DFT results

Pt7Pd (Fm-3m) by PBEsol => volume 14.9 Å³/atom
TiAl3 (P4/mmm) by r²SCAN => resistivity times mean free path, ρλ (in the basal plane) 9.924 10⁻¹⁶ Ω m², resistivity times mean free path, ρλ (along c) 8.991 10⁻¹⁶ Ω m²
Mg2CdHgSe4 (Pm), fixed Mg2CdHgTe4 cell by DD-r2SCANH => theoretical band gap 2.03 eV
RbK2H2F (I4/mmm) by optB88-vdW => energy of formation -1.19 eV/atom
antifluorite magnesium silicide by r²SCAN => lowest optical phonon at the zone centre (negative if imaginary) 266.5 cm⁻¹, mean lattice thermal conductivity at 300 K 12.89 W/(m K), mean lattice thermal conductivity at 300 K with a single isotope of each element 13.99 W/(m K); vs observed: thermal conductivity = 7.91 W/(m K)
MgSc2C (R-3m) by r²SCAN => phonon-limited resistivity at 300 K 24.5 μΩ cm
NaZn2AlTe4 (I-42m) by PBEsol (remark: doubtful) => mean electronic relative permittivity 7.568, long-wavelength refractive index (mean over directions) 2.751
NaLiTeO4 (I-4), +1.6% axial strain in the [110] direction by evGW0@r2SCAN => theoretical smallest direct gap 7.054 eV
LaRh2B2C (I4/mmm) by LDA (remark: doubtful: it includes the strain energy of another functional's geometry) => energy of formation -0.59 eV/atom
Ag2HgGaF6 (C2/m) by LDA (remark: doubtful: it includes the strain energy of another functional's geometry) => energy of formation -1.74 eV/atom
YHBr2 (P63/mmc), -1.2% biaxial strain in the (0001) plane by HSE06+D3 => volume 22.1 Å³/atom
W8NbMo (P-1), under biaxial strain of -1.5% in the (001) plane by HSE06 => energy relative to the unstrained cell 12.78 meV/atom, mean in-plane stress, positive in tension -8.435 GPa
LiLu2NbO6 (R3) by DD-r2SCANH => theoretical smallest direct gap 6.568 eV
LiCdAlS3 (Cm) by r²SCAN => hole mass (harmonic mean over directions) 1.169 m_e
Mg4Zn3O7 (I4/mmm), under biaxial strain of -3% in the (001) plane by SCAN => theoretical band gap 2.29 eV
MgZn3Ge4As8 (P1), fixed MgZn3Si4As8 cell by HSE06 => theoretical band gap 1.29 eV
Sb2Se3 (R-3c) by r²SCAN => lowest optical phonon at the zone centre (negative if imaginary) 11.41 cm⁻¹
Sc6CuP2 (P-62m) by PET-OMat-S (machine-learned potential) => elastic constant C44 61.41 GPa, Poisson's ratio (Hill average) 0.299, longitudinal speed of sound in a polycrystal 5.938 km/s, transverse speed of sound in a polycrystal 3.180 km/s, elastic Debye temperature 395.0 K
VMo (Pm-3m) by MS-PBEl => density of states within about 0.4 eV of the Fermi level 0.846 states/eV per atom, energy of mixing from Mo and V in the Im-3m structure -146.9 meV/atom
Co2NiAl (P4/mmm), at 6 GPa by HSE06 => net moment 0.84 μB/atom
La2S3 (lanthanum sulfide) (R-3c) by rMS-RPBEl => volume 30.2 Å³/atom; vs observed: La2S3 (Pnma): volume = 25.78 Å³/atom (diffraction)
NaCaAlH6 (F-43m) by PET-OMAD-S+D3(BJ) (machine-learned potential) => energy of formation -0.35 eV/atom
IrZn2 (Fm-3m) by r²SCAN => density of states within about 0.2 eV of the Fermi level 0.328 states/eV per atom, mean Fermi velocity 7.289 10⁵ m/s, Drude plasma energy (mean over directions) 5.792 eV, resistivity times mean free path, ρλ (mean over directions) 12.36 10⁻¹⁶ Ω m²
Ca2HfZrSb4 (P2/m) by r²SCAN => energy of formation -0.95 eV/atom